indium gallium telluride InGaTe2 (R-3m), neutral vacancy on the Te sublattice (V_Te), vs. pure elements, 28 atoms/cell by PW91 (remark: doubtful: it includes the strain energy of another functional's geometry) -> formation energy 1.7 eV
CSnZr2 MAX phase, substitutional Si impurity at the C site (Si_C), sublattice concentration 1/8 by PBEsol -> density of states within about 0.4 eV of the Fermi level 0.397 states/eV per atom
O7ScSi2Y (C2), neutral vacancy on the Si sublattice (V_Si), vs. pure elements, 33 atoms/cell by LDA (remark: doubtful: it includes the strain energy of another functional's geometry) -> formation energy 14.2 eV
CoNi2, (0001) film, about 12 Å thick ({111} on the underlying cubic axes), with Pt for the outermost Ni by LDA -> net magnetic moment 0.9 μB/atom
(001) iron monoboride surface (Cmcm), t_film = 7.4 Å by r²SCAN -> net magnetic moment 0.9 μB/atom
GeHfO8Si2 (I-4m2) by r²SCAN -> hole mass (harmonic mean over directions) 1.973 m_e, highest zone-centre vibration of the computed cell 1091 cm⁻¹
niobium vanadium oxide NbVO5 (Pmn21), (100) surface plane, t_film = 7.4 Å by r²SCAN (remark: doubtful: it includes the strain energy of another functional's geometry) -> surface energy 0.5 J/m2
Ag-Al compound AgAl6 (R-3), substitutional Mg impurity at the Ag site (Mg_Ag), sublattice concentration 1/4 by PBE -> density of states within about 0.4 eV of the Fermi level 0.379 states/eV per atom
(110) B3 beryllium telluride surface, t_film = 5.9 Å by PBEsol -> mean distance to the nearest neighbour 2.382 Å, distance between the film's outermost nuclei 4.279 Å, shortest distance between two atoms 2.368 Å
SnSb2Se2Te2 (R3m), sheet, 1 layer by PBEsol+D3(BJ) -> calculated smallest direct gap 0.488 eV
Cl3Ga4N3 (Cm) by PBE+D3(BJ) (remark: doubtful) -> lattice constant a 16.08 Å, mean spacing of the layers 7.107 Å
cadmium telluride, substitutional In impurity at the Cd site (In_Cd), sublattice concentration 1/16 by HSE06 (remark: doubtful) -> net spin moment of the cell 0.997 μB
Ge2O6Sn (C2) by PBE (remark: doubtful) -> hole mass (harmonic mean over directions) 5.036 m_e
TaWSi4 (C2/m), neutral W vacancy, 36-atom cell by PBE -> density of states within about 0.4 eV of the Fermi level 0.292 states/eV per atom
PtAuIn4 (R-3m), neutral Au vacancy, 24-atom cell, from the pure elements by LDA (remark: doubtful: it includes the strain energy of another functional's geometry) -> formation energy 1.5 eV
GaAlO3 (R-3), (11-20) surface, 7.4 Å film by revPBE+D3(BJ) -> calculated band gap 2.2 eV; vs experiment: GaAlO3 (alloy, R-3c): band gap = 6.45 eV (film, XPS energy-loss onset)
yttrium scandium aluminum nitride YSc3AlN5 (R3m), neutral vacancy on the Sc sublattice (V_Sc) (site 2 of 3), vs. pure elements, 30 atoms/cell by PBE -> formation energy 8.9 eV
hafnium niobium nitride Hf3NbN4 (Pm-3m) by PBEsol -> lattice constant a 4.464 Å
GeS4Sn (P2/m) by optB88-vdW -> calculated band gap 0.7 eV
rock-salt InN (Fm-3m), (001) surface, 11.6 Å film by PBEsol (remark: doubtful) -> work function 4.3 eV
MnP-type molybdenum monoarsenide (Pnma) by PBEsol -> density of states within about 0.2 eV of the Fermi level 0.615 states/eV per atom
L12 Fe3Pd (Pm-3m), (111) surface, 6.5 Å film by PBEsol (remark: doubtful: it includes the strain energy of another functional's geometry) -> surface energy 2.2 J/m2
Cd7S2Se2Te4Zn (Pm) by Stillinger-Weber (force field) -> bulk modulus 51 GPa
TiVO4 (Cmmm), (100) surface, 13.0 Å film by MACE-MPA-0 (machine-learned potential) -> surface energy 0.2 J/m2